Calculations on orthorhombic iron ditelluride with PBE0 yield an E_form of -0.04 eV atom⁻¹. Measurements on it find a formation enthalpy of -17.2 kcal/mol, or -0.249 eV/atom (298 K).
With G0W0@r2SCAN, plus r2SCAN's shift by spin-orbit coupling, we obtain for Li2PbGeS4 in I-42m (on the r2SCAN structure) a theoretical bandgap energy of 2.68 eV. Experiment gives it an optical gap of 2.41 eV (reported as an indirect gap, at an unstated temperature).
Calculations on full-Heusler Pd₂HfIn with AM05 yield an E_form of -0.72 eV atom⁻¹.
Calculations on A-type praseodymium(III) oxide with vdW-DF2 yield an E_form of -3.64 eV atom⁻¹. Measurements on it find a formation enthalpy of -1820 kJ/mol (A-type hexagonal, 298 K).